We ran hybrid DFT (HSE06) on rhombohedral PbNiB$_2$O$_6$ (No. 148) (remark: the magnetic order is undecided) and found that its maximum atomic magnetic moment μ$_{max}$ is 1.75 Bohr magnetons, its magnetization is 0.00 T and its energy of the lowest non-ferromagnetic order relative to the ferromagnetic state is -1 meV per magnetic atom. We ran DFT (r2SCAN) on G-phase Co$_{16}$Ta$_6$Si$_7$ (remark: the magnetic order is undecided) and found that its maximum atomic magnetic moment μ$_{max}$ is 1.11 Bohr magnetons, its magnetization is 0.00 T, its unsigned degree of spin polarisation at E$_F$ is 0.00 % and its energy of the lowest non-ferromagnetic order relative to the ferromagnetic state is -9 meV per magnetic atom. We ran r2SCAN+rVV10 on monoclinic MnCu$_2$Te$_3$ (No. 11) and found that its maximum atomic magnetic moment μ$_{max}$ is 3.88 Bohr magnetons, its magnetization is 0.29 T, its unsigned degree of spin polarisation at E$_F$ is 52 % and its energy of the lowest non-ferromagnetic order relative to the ferromagnetic state is 21 meV per magnetic atom. We ran r2SCAN+rVV10 on cubic Ga$_4$Mn (No. 229) and found that its maximum atomic magnetic moment μ$_{max}$ is 1.85 Bohr magnetons, its magnetization is 0.00 T, its unsigned degree of spin polarisation at E$_F$ is 0.00 % and its energy of the lowest non-ferromagnetic order relative to the ferromagnetic state is -139 meV per magnetic atom. When it is measured, the ordered moment is 0.8 μB (for Mn, at 1.5 K, by neutron powder diffraction, on a polycrystal). We ran DFT (r2SCAN) on rhombohedral Rh$_2$Co$_8$Ba$_3$O$_{17}$ (No. 166) and found that its maximum atomic magnetic moment μ$_{max}$ is 2.48 Bohr magnetons, its magnetization is 0.14 T, its unsigned degree of spin polarisation at E$_F$ is 99 % and its energy of the lowest non-ferromagnetic order relative to the ferromagnetic state is -6 meV per magnetic atom. We ran DFT (r2SCAN) on orthorhombic Ga$_2$Fe$_3$Mn (No. 65) and found that its maximum atomic magnetic moment μ$_{max}$ is 3.20 Bohr magnetons, its magnetization is 1.63 T, its unsigned degree of spin polarisation at E$_F$ is 22 % and its energy of the lowest non-ferromagnetic order relative to the ferromagnetic state is 31 meV per magnetic atom. When monoclinic MoHf$_{15}$O$_{32}$ (No. 8) is calculated with DFT (r2SCAN) (remark: the magnetic order is undecided), the maximum atomic magnetic moment μ$_{max}$ is 1.04 Bohr magnetons, the magnetization is 0.05 T and the energy of the lowest non-ferromagnetic order relative to the ferromagnetic state is 0.0 meV per magnetic atom. When triclinic MnCu$_{23}$O$_{24}$ (No. 2) is calculated with r2SCAN+U, the maximum atomic magnetic moment μ$_{max}$ is 3.92 Bohr magnetons, the magnetization is 0.00 T and the energy of the lowest non-ferromagnetic order relative to the ferromagnetic state is -29 meV per magnetic atom. We ran DFT (r2SCAN) on Gd3WO6(BO3) (P63) (remark: the magnetic order is undecided) and found that its maximum atomic magnetic moment μ$_{max}$ is 6.86 Bohr magnetons, its magnetization is 0.48 T and its energy of the lowest non-ferromagnetic order relative to the ferromagnetic state is 0.0 meV per magnetic atom. Experimentally, it has an ordered moment of 7 μB (for Gd, 0.4 K, SQUID magnetometry). We ran DFT (r2SCAN) on cubic cobalt monogermanide (No. 221) and found that its maximum atomic magnetic moment μ$_{max}$ is 1.00 Bohr magnetons, its magnetization is 0.44 T, its unsigned degree of spin polarisation at E$_F$ is 31 % and its energy of the lowest non-ferromagnetic order relative to the ferromagnetic state is 79 meV per magnetic atom. We ran DFT (r2SCAN) on NaCl-type manganese monotelluride and found that its maximum atomic magnetic moment μ$_{max}$ is 4.41 Bohr magnetons, its magnetization is 0.00 T and its energy of the lowest non-ferromagnetic order relative to the ferromagnetic state is -79 meV per magnetic atom. Experiment gives MnTe (NiAs type, P63/mmc) an ordered moment of 5 μB (for Mn). When monoclinic RhRu$_4$FeTi$_2$B$_2$ (No. 10) is calculated with DFT (r2SCAN), the maximum atomic magnetic moment μ$_{max}$ is 3.20 Bohr magnetons, the magnetization is 0.02 T, the unsigned degree of spin polarisation at E$_F$ is 4 % and the energy of the lowest non-ferromagnetic order relative to the ferromagnetic state is -39 meV per magnetic atom. When RhRu4FeTi2B2 (P4/mbm) is measured, the saturation moment per atom is 0.06 μB.